When Zn4PbSe2Te3 [R3m] is calculated with PET-MAD-S 1.6+D3(BJ) (machine-learned potential) (remark: without LO-TO splitting), the highest zone-center phonon frequency is 217 cm-1.

When Pt3Al [Pm-3m] (+1.6% biaxial strain in the (110) plane) is calculated with CHGNet 0.3.0 (machine-learned potential) (remark: without LO-TO splitting), the highest zone-center phonon frequency is 242 cm-1.

When Cu2ThK2S4 [C2/m] (P = 4.5 GPa) is calculated with DFT (PBEsol) (remark: without LO-TO splitting), the highest zone-center phonon frequency is 330 cm-1.

When Ag2MgSr [R-3m] is calculated with MACE-MPA-0 (machine-learned potential) (remark: without LO-TO splitting), the highest zone-center phonon frequency is 215 cm-1.

We ran rVV10 on MnFeSe2 [P-4m2] (on the lattice of MnFeS2) (remark: doubtful; without LO-TO splitting) and found that its highest zone-center phonon frequency is 307 cm-1.

We ran r2SCAN meta-GGA on Cd2CaLi2Te4 [C2/m] (remark: without LO-TO splitting) and found that its highest zone-center phonon frequency is 248 cm-1.

We ran r2SCAN meta-GGA on ZnMnIn2F6 [Fm-3m] (ε_biax = +2% in the (110) plane) (remark: without LO-TO splitting) and found that its highest zone-center phonon frequency is 460 cm-1.

We ran SevenNet-0 (machine-learned potential) on MnLiCsTe2 [I-4m2] (ε_biax = +1.6% in the (001) plane) (remark: not the ground state; without LO-TO splitting) and found that its highest zone-center phonon frequency is 248 cm-1.

When Ag2ZnSiTe4 [I-42m] is calculated with MACE-MPA-0 (machine-learned potential) (remark: without LO-TO splitting), the highest zone-center phonon frequency is 299 cm-1.

We ran HSE06 hybrid DFT on L12 Zn3Mn (remark: not the ground state; without LO-TO splitting) and found that its highest zone-center phonon frequency is 208 cm-1.

When iron diboride (FeB2) [Pnma] (P = 20 GPa) is calculated with r2SCAN meta-GGA (remark: without LO-TO splitting), the highest zone-center phonon frequency is 1005 cm-1.

When AgBaAsO4 [Cmcm] is calculated with PET-OMat-S (machine-learned potential) (remark: without LO-TO splitting), the highest zone-center phonon frequency is 770 cm-1.

We ran MACE-MPA-0 (machine-learned potential) on AlTi4SiC2 [P-6m2] (remark: without LO-TO splitting) and found that its highest zone-center phonon frequency is 572 cm-1.

When Cd4SSe2Te [Pmm2] is calculated with DFT-LDA (remark: without LO-TO splitting), the highest zone-center phonon frequency is 269 cm-1.

We ran PET-MAD-S 1.6 (machine-learned potential) on InAg8Au2Sb [C2/m] (P = 5 GPa) (remark: without LO-TO splitting) and found that its highest zone-center phonon frequency is 170 cm-1.

We ran HSE06 hybrid DFT on ordered Mg0.2Cd0.8Se [R3m] (ε_biax = -1.2% in the (0001) plane) (remark: without LO-TO splitting) and found that its highest zone-center phonon frequency is 305 cm-1.

When PdO2F [C222_1] (in the NiO2F lattice) is calculated with DFT (PBEsol) (remark: without LO-TO splitting), the highest zone-center phonon frequency is 1032 cm-1.

We ran MACE-MPA-0 (machine-learned potential) on Al3Cu2 [I4/mmm] (at 4 GPa) (remark: without LO-TO splitting) and found that its highest zone-center phonon frequency is 292 cm-1.

We ran vdW-DF3-opt1 on calcium carbide (CaC2) [P4_2/mnm] (remark: without LO-TO splitting) and found that its highest zone-center phonon frequency is 1918 cm-1. When CaC2 (I4/mmm) is measured, the highest zone-centre phonon is 1860 cm⁻¹ (powder).

When PdTlRbF3Br [Pm] (+2% (001) biaxial strain, out-of-plane dimension fixed) is calculated with DFT (PBEsol) (remark: without LO-TO splitting), the highest zone-center phonon frequency is 500 cm-1.

We ran PET-MAD-S 1.6 (machine-learned potential) on Zn2Zr6P [P-62m] (remark: without LO-TO splitting) and found that its highest zone-center phonon frequency is 371 cm-1.

When Rh4Ta3Hf [Cm] (ε_biax = +0.8% in the (001) plane) is calculated with DFT (PBEsol) (remark: without LO-TO splitting), the highest zone-center phonon frequency is 208 cm-1.

We ran HSE06 hybrid DFT on potassium tetrachlorozincate (K2ZnCl4) [I4/mmm] (in the Rb2ZnCl4 lattice) (remark: without LO-TO splitting) and found that its highest zone-center phonon frequency is 202 cm-1.

When GaPtCoTi [I-4m2] is calculated with HSE06 hybrid DFT (remark: without LO-TO splitting), the highest zone-center phonon frequency is 289 cm-1.